Computed values

Q: What does BEEF-vdW give for Lu substituting for Nb in Ca2Nb2O7 (Fd-3m) (1 in 8) (remark: doubtful: the moment doesn't fit the electron count, so bands are partly filled on this k-mesh)?
A: The total spin moment ms of the cell is 1.888 μB and the maximum local spin moment is 0.328 μB.

Task: estimate the DFT-HSE06 result for monoclinic YCuSTe (P2_1/c, no. 14).
Answer: theoretical min. direct gap 1.184 eV

Q: What does DFT-HSE06 give for a neutral Pt-on-Pd antisite defect in hexagonal Ti2Pt3Pd3 (P6_3/mmc, no. 194) (calculated in a cell of 48 atoms)?
A: The DOS within ~0.4 eV of EF is 0.194 states/eV per atom.

Task: estimate the DFT-r2SCAN result for the tetragonal LaZrAs(100) surface (P4/nmm, no. 129) (10.4 Å thick).
Answer: DOS within ~0.2 eV of EF 0.950 states/eV per atom

Q: What does DFT-PBEsol give for tetragonal VCu8 (I4/mmm, no. 139) (remark: not the ground state)?
A: The magnetization M is 0.26 Bohr magnetons per atom.

Q: What does DFT-HSE06 give for an As substitutional on Ga in zinc-blende GaN (1/16 substitution)?
A: The a is 4.529 Å, the mean dopant–neighbour distance over the 4 closest atoms is 2.107 Å and the lattice volume change on a per-atom basis is 2.120 %.

Q: What does r2SCAN+D3(BJ) give for the tetragonal CaInN(100) surface (P4/nmm, no. 129) (10.9 Å thick)?
A: The surface energy per unit area is 1.15 J m⁻².

Q: What does DFT-PBEsol give for Zr2AuAg (P4mm)?
A: The DOS within ~0.4 eV of EF is 0.536 states/eV per atom.

Task: estimate the r2SCAN+D3(BJ) result for the neutral Mo vacancy in orthorhombic TiMo2NbS8 (Imm2, no. 44) (calculated in a cell of 24 atoms).
Answer: maximum local spin moment 0.416 μB

Task: estimate the DFT-HSE06 result for the tetragonal Fe2IrAl3(110) surface (P4/mmm, no. 123) (4.1 Å thick).
Answer: theoretical band-gap energy 0.00 eV

Q: What does MS0 give for the neutral As vacancy (site 3 of 4) in rhombohedral InAl5As6 (R3, no. 146) (calculated in a cell of 24 atoms)?
A: The maximum local spin moment is 0.077 μB.

Task: estimate the DFT-r2SCAN result for monoclinic V3Cr5C4O4 (Cm, no. 8) (remark: doubtful: the reference from which the result counts may be unsound).
Answer: mixing energy relative to V2CO and Cr2CO in the P63/mmc structure -55.01 meV atom⁻¹

Q: What does MS1 give for monoclinic ZrTi2SnSe8 (P2, no. 3) (remark: doubtful: it includes the strain energy of another functional's geometry)?
A: The ΔEf is -0.97 eV/atom.

Task: estimate the DFT-r2SCAN result for a N substitutional on C (next to 3 Si and 1 Ta) in trigonal TaTi2SiC4 (P3m1, no. 156) (1/16 substitution).
Answer: a 3.263 Å, length of lattice vector c 10.96 Å, mean dopant–neighbour distance over the 4 closest atoms 2.046 Å and lattice volume change on a per-atom basis -0.519 %

Q: What does ωB97X give for the neutral Cl vacancy in Cs2AgFeCl6 double perovskite (calculated in a cell of 40 atoms) (remark: not the ground state; doubtful)?
A: The theoretical largest Eg near the Fermi energy is 5.368 eV.
Experiment gives undoped Cs2AgFeCl6 (Fm-3m) a band gap of 1.55 eV.

Q: What does BEEF-vdW give for a neutral Bi-on-Rh antisite in RhAu2Bi4 (C2/m) (28-atom cell)?
A: The DOS within ~0.4 eV of EF is 0.486 states/eV per atom.

Task: estimate the DFT-r2SCAN result for the (11-20) surface of hexagonal CsVCl3 (P63/mmc) (14.4 Å film) (remark: not the ground state).
Answer: theoretical band-gap energy 1.03 eV

Q: What does DFT-HSE06 give for a film with its surfaces parallel to the (110) planes of YScAuAg (~10 Å thick, outermost Ag replaced by Cu)?
A: The DOS within ~0.2 eV of EF is 0.715 states/eV per atom.

Q: What does DFT-PBEsol give for a Mg substitutional on Zr in tetragonal ZrS (P4/nmm, no. 129) (Mg doping level: 12.5%)?
A: The DOS within ~0.4 eV of EF is 0.543 states/eV per atom.

Task: estimate the vdW-DF3-opt1 result for Ga4P3Sb (Cm) (remark: doubtful: it includes the strain energy of another functional's geometry).
Answer: ΔEf -0.30 eV/atom

Q: What does DFT-HSE06 give for Zr3NbN3 (Cmcm) (remark: doubtful: it includes the strain energy of another functional's geometry)?
A: The ΔEf is -1.53 eV/atom.

Task: estimate the DFT-r2SCAN result for the tetragonal Zr3TiN4(100) surface (I4/mmm, no. 139) (11.2 Å thick).
Answer: DOS within ~0.2 eV of EF 0.382 states/eV per atom

Q: What does DFT-HSE06 give for a Ge substitutional on Cu (site 2 of 2) in enargite-type Cu3SbS4 (1/12 substitution)?
A: The DOS within ~0.4 eV of EF is 0.219 states/eV per atom.

Task: estimate the DFT-HSE06 result for monoclinic LaY4LuO9 (Cm, no. 8).
Answer: theoretical largest Eg near the Fermi energy 5.415 eV and theoretical gap between the highest occupied and lowest unoccupied levels 5.415 eV